First-principles data

With r2SCAN+D3(BJ)-ATM, we obtain for the (100) surface plane of tetragonal RbKSc2As2O in I4mm, tetragonal (6.5 Å slab) a work function of 2.97 eV.
Calculations on the (110) surface plane of monoclinic Ba2V2O7 in C2/m, monoclinic (12.3 Å slab) with r2SCAN yield an E_vac − E_CBM of 2.17 eV.
Calculations on cubic Zr3Zn3N in Fd-3m, cubic with HSE12s yield a near-Fermi-level density of states (DOS, window half-width ≈ 0.4 eV) of 0.572 states/eV per atom.
With r2SCAN+SOC, we obtain for the (110) surface plane of tetragonal In2PBi in I-42d, tetragonal (8.9 Å slab) an ionisation energy of 4.57 eV.
With rev-vdW-DF2, we obtain for a slab model of the (11-20) surface of YCuP (~8 Å thick, indexed on the ordered crystal's axes, outermost Cu replaced by Au) a calculated energy band gap of 0.00 eV.
With HSE06+D3(BJ), we obtain for an Al substitutional on In (site 2 of 2) in ε-InSe (1/16 substitution) a substitution energy of -0.35 eV.
Calculations on ScCuSe2 in C2/m with HSE06 yield a formation enthalpy of -1.34 eV/atom.
Calculations on Bi substituting for Sn (3-fold site) in Sn2Ge4SeTe5 in P3m1 (1 in 6) with PBEsol yield a substitution energy of 0.66 eV.
Calculations on the (10-10) surface plane of hexagonal CrPdP in P-62m, hexagonal (10.9 Å slab) with HISS yield a magnetic moment of 1.10 Bohr magnetons per atom.
Calculations on monoclinic Bi2Sb2S2Te3Se in Cm, monoclinic with PET-OMat-S+D3(BJ) (machine-learned potential) yield a polycrystalline shear modulus in the Voigt-Reuss-Hill approximation of 16.96 GPa, a Hill-averaged Young's modulus of 43.35 GPa, a Γ-point frequency of the computational cell's topmost phonon branch of 213.5 cm^-1, a mixing enthalpy with respect to Cm BiSbSTe2 and Cm BiSbSSe2 of 11.05 meV atom⁻¹ and a Voigt-Reuss-Hill Poisson ratio ν_VRH of 0.278.
Calculations on a Sc substitutional on Cu in cubic PtCu3 in Pm-3m, cubic (1/24 substitution) with r2SCAN yield an a of 3.706 Å, an average of the 12 shortest interatomic distances from the doping site of 2.681 Å and a relative change in volume per atom of 1.890 %.
With r2SCAN, we obtain for hexagonal CaCu2Al in P63/mmc, hexagonal an a of 4.221 Å and a c-axis lattice parameter of 9.951 Å.
Calculations on the (010) surface plane of orthorhombic Sr3Al2Si2 in Immm, orthorhombic (11.9 Å slab) with HSE06 (remark: doubtful: it includes the strain energy of another functional's geometry) yield a specific surface energy of 0.87 J/m².
With r2SCAN, we obtain for InGa3P2Sb2 in C2 a B0 of 64 GPa.
With GW (G0W0 from r2SCAN), we obtain for the (11-20) surface plane of rhombohedral Ba4SiGe in R-3m, rhombohedral (11.1 Å slab) a calculated min. direct gap of 0.500 eV.
Calculations on the (111) surface plane of cubic Y6In2C in Fm-3m, cubic (11.2 Å slab) with HISS (remark: doubtful: it includes the strain energy of another functional's geometry) yield a specific surface energy of 1.00 J/m².
With HSE06, we obtain for a Zr substitutional on Hf in a sheet of HfS2 (1/16 substitution) a calculated largest gap near EF of 1.889 eV and a calculated electronic gap between occupied and empty levels of 1.889 eV.
Calculations on tetragonal CdZnSSe in P-4m2, tetragonal with r2SCAN yield a calculated largest gap near EF of 1.511 eV and a calculated electronic gap between occupied and empty levels of 1.511 eV. Measurements on Cd0.5Zn0.5S0.5Se0.5 (wurtzite, P63mc) find a band gap of 2.45 eV (film, 300 K, optical transmission).
With HSE06, we obtain for the (100) surface of Mg5In in Amm2 (8.1 Å film) a calculated energy band gap of 0.00 eV.
With HSE06, we obtain for orthorhombic Nb14RuPt in Cmmm, orthorhombic a near-Fermi-level density of states (DOS, window half-width ≈ 0.4 eV) of 0.769 states/eV per atom.
With r2SCAN+SOC, we obtain for the (110) surface plane of tetragonal WMoGe2Si2 in P4/mmm, tetragonal (9.2 Å slab) a calculated energy band gap of 0.00 eV.
With vdW-DF-cx, we obtain for Ca2PdO3 in Immm an average volume per atom of 13.1 Å^3/atom.
With r2SCAN, we obtain for a Sc substitutional on Zr in rhombohedral Ti2ZrMoC4 in R3m, rhombohedral (1/4 substitution) a near-Fermi-level density of states (DOS, window half-width ≈ 0.4 eV) of 0.240 states/eV per atom.
With r2SCAN+SOC, we obtain for a W substitutional on Rh (12-fold site) in hexagonal Rh2Al5 in P63/mmc, hexagonal (1/8 substitution) a near-Fermi-level density of states (DOS, window half-width ≈ 0.4 eV) of 0.289 states/eV per atom.
With HSE06, we obtain for a neutral Nb-on-Te antisite in Ag3NbSe2Te2 in Cmm2 (32-atom cell) a calculated largest gap near EF of 0.742 eV, a calculated electronic gap between occupied and empty levels of 0.742 eV, a total magnetic moment per cell of 3 μ_B and a maximum spin magnetic moment on a single atom of 2.047 μ_B.
Calculations on tetragonal Fe4Co5 in I4/mmm, tetragonal with PBEsol yield a frequency of the lowest Γ-point optical mode (negative values denote imaginary frequencies) of 104.0 cm^-1.
Calculations on a neutral Ni vacancy in Rh3Ni in I4/mmm (32-atom cell, Rh-rich) with SevenNet-0 (machine-learned potential) yield a defect formation energy of 1.39 eV.
Calculations on the (101) surface of Ba2Cu3BiO6 in P4/mmm (3.7 Å film) with HSE06 yield a work function of 4.16 eV.
With PBEsol+SOC, we obtain for orthorhombic Gd2B3C2 in Cmmm, orthorhombic a calculated energy band gap of 0.00 eV.
With r2SCAN, we obtain for the (100) surface plane of orthorhombic Mg3Zn2 in Immm, orthorhombic (4.4 Å slab) a work function of 3.74 eV.
With rVV10, we obtain for an I substitutional on Se (site 5 of 5) in monoclinic Hf3Pt2Se10 in C2/m, monoclinic (10% I doping) a calculated electronic gap between occupied and empty levels of 0.000 eV.
With HSE06, we obtain for a Mo substitutional on W in tetragonal WFeCo2 in P4/mmm, tetragonal (1/8 substitution) a substitution energy of 0.30 eV.